Al3As2P in Imm2, No. 44 was studied in GFN1-xTB (tight binding), where its incompressibility equals 68 GPa. Within PBE+U, Al2Cr2O7Rb2 in P-3m1, No. 164 is found to have a total magnetic moment per atom of 0.0 Bohr magnetons per atom. Within PBE+D3(BJ), Ag2Cu7Sn3 in P3m1 is found to have a near-Fermi-level density of states (DOS, window half-width ≈ 0.4 eV) of 0.233 states/eV per atom. VGeSi in Fdd2 was studied in r2SCAN, where its cell volume per atom equals 13 Å^3/atom. W2Ti2C3Si in P-3m1 (+1.2% shear strain between [11-20] and [1-100]) was studied in PBEsol, where its near-Fermi-level density of states (DOS, window half-width ≈ 0.4 eV) equals 0.401 states/eV per atom, its total energy per atom referenced to zero strain equals 0.696 meV atom⁻¹ and its shearing stress (τ) equals 1.603 GPa. cubic Br3CsPb (biaxial ε∥ = +1.5%, (001) plane) was studied in PBE, where its calculated direct gap Eg,dir equals 1.769 eV. K4ZnP2 in R-3m was studied in SevenNet-l3i5 (machine-learned potential), where its cell volume per atom equals 35 Å^3/atom. Experiment gives it a volume of 34.53 Å³/atom (diffraction). ordered In0.5Ga1.5O3 in Cm, No. 8 (+2.25% [010] uniaxial strain) was studied in GFN1-xTB (tight binding), where its cell volume per atom equals 12 Å^3/atom. Within PBE, MoN in P6_3/mmc, No. 194 (biaxial ε∥ = +0.8%, (0001) plane) is found to have an out-of-plane strain normal to (0001) of -0.431 %. Within PBE, Bi2TiZn in P3m1, No. 156 (biaxial ε∥ = +1.2%, (0001) plane) is found to have a calculated Eg of 0.3 eV. Within r2SCAN, Al2B2O7Sr in R32, No. 155 is found to have a cell volume per atom of 14 Å^3/atom. Measurements on it find a volume of 13.84 Å³/atom (diffraction). Within PET-OMat-S (machine-learned potential), ordered FeW0.5Mo0.5O4 in P2, No. 3 (biaxial ε∥ = -1.6%, (010) plane) is found to have a total energy per atom referenced to zero strain of 3.850 meV atom⁻¹ and a direction-averaged in-plane stress σip (positive for tension) of -3.266 GPa. SiGe in Ama2 (-0.8% uniaxial strain along [100]) was studied in r2SCAN (remark: without LO-TO splitting), where its top zone-centre optical mode equals 482 1/cm. Experimentally, Si0.5Ge0.5 (diamond-type random alloy, Fd-3m) has a highest zone-centre phonon of 490 cm⁻¹ (film, 300 K, Raman scattering). Within r²SCAN+D3(BJ)-ATM+SOC, ZnTe in F-43m is found to have a calculated Eg of 1.6 eV. As measured, it has a band gap of 2.26 eV (bulk). Within PBE, cuprite Cu2O is found to have a cell volume per atom of 13 Å^3/atom. Measurements on it find a volume of 12.96 Å³/atom (diffraction). Within CHGNet 0.3.0 (machine-learned potential), ordered CuIn0.5Ga0.5Se2 in I-4, No. 82 (biaxial ε∥ = +1.5%, (100) plane) is found to have a cell volume per atom of 24 Å^3/atom. Within PBEsol, Al2Co in I4/mmm, No. 139 is found to have a cell volume per atom of 15 Å^3/atom. O6Pb2TaTi in P4/mmm, No. 123 was studied in vdW-DF-cx, where its near-Fermi-level density of states (DOS, window half-width ≈ 0.2 eV) equals 0.291 states/eV per atom. Mg5Se6Zn in P4/mmm, No. 123 was studied in PBEsol, where its reciprocal of the direction-averaged inverse hole effective mass equals 0.463 m_0, its polycrystalline shear modulus in the Voigt-Reuss-Hill approximation equals 44.35 GPa, its Young's modulus (Voigt–Reuss–Hill average) equals 109.1 GPa, its elastic tensor component C11 equals 126.5 GPa and its elastic tensor component C12 equals 38.58 GPa. Ta2MoVC4 in C2/m (+2% biaxial strain in the (001) plane, other dimensions held) was studied in PBE, where its near-Fermi-level density of states (DOS, window half-width ≈ 0.2 eV) equals 0.407 states/eV per atom, its total energy per atom referenced to zero strain equals 19.29 meV atom⁻¹ and its direction-averaged in-plane stress σip (positive for tension) equals 14.01 GPa. Within AM05, AuMg3 in P-6m2, No. 187 is found to have a cell volume per atom of 20 Å^3/atom. Experimentally, AuMg3 (P-3c1) has a volume of 19.73 Å³/atom (diffraction). Cs2O3Pb in Cmc2_1, No. 36 (+2% [001] uniaxial strain) was studied in PET-MAD-S 1.6 (machine-learned potential), where its total energy per atom referenced to zero strain equals 2.239 meV atom⁻¹ and its uniaxial stress (tension positive) equals 1.564 GPa. Within HSE06@PBE, Al6PAs3Sb2 in Pmm2 (-2.4% uniaxial strain along [010]) is found to have a calculated Eg of 1.3 eV. Fe3SSe2 in P4/nmm, No. 129 was studied in rev-vdW-DF2, where its formation energy per atom equals -0.4 eV per atom. Within PBE, ordered Si0.5Ge0.5O2 in I-4m2, No. 119 is found to have a cell volume per atom of 10 Å^3/atom. Within SevenNet-0 (machine-learned potential), KBaI2Br in P4/mmm is found to have an incompressibility of 24 GPa. Within PBE, TaSi in Cmmm is found to have a cell volume per atom of 16 Å^3/atom. Within LDA, HfCoVSi2 in I-4m2 (on the lattice of HfCoNiSi2) is found to have a total magnetic moment per atom of 0.3 Bohr magnetons per atom. Within rev-vdW-DF2, CoFe2Ni5 in Pmmm, No. 47 is found to have a near-Fermi-level density of states (DOS, window half-width ≈ 0.2 eV) of 0.701 states/eV per atom, a spin polarisation near the Fermi level of -56.11 % and a largest local magnetic moment (spin contribution) of 2.791 μB. Within PET-MAD-S 1.6+D3(BJ) (machine-learned potential), zinc-blende CdS (biaxial ε∥ = +0.75%, (111) plane) is found to have a cell volume per atom of 25 Å^3/atom. As measured, unstrained CdS (F-43m) has a volume of 24.81 Å³/atom (diffraction). Within GFN1-xTB (tight binding), CrMo3S4Se4 in P3m1, No. 156 (uniaxial [11-20] strain of +1.6%, laterally clamped) (remark: doubtful: it relaxed to a cell whose proportions differ from the given one's by over 8%) is found to have a total energy per atom referenced to zero strain of 1.669 meV atom⁻¹ and a uniaxial stress (tension positive) of 1.842 GPa. Within rVV10+SOC, HfNi2Si2 in I4/mmm, No. 139 (biaxial ε∥ = +1%, (001) plane) is found to have a near-Fermi-level density of states (DOS, window half-width ≈ 0.2 eV) of 0.501 states/eV per atom.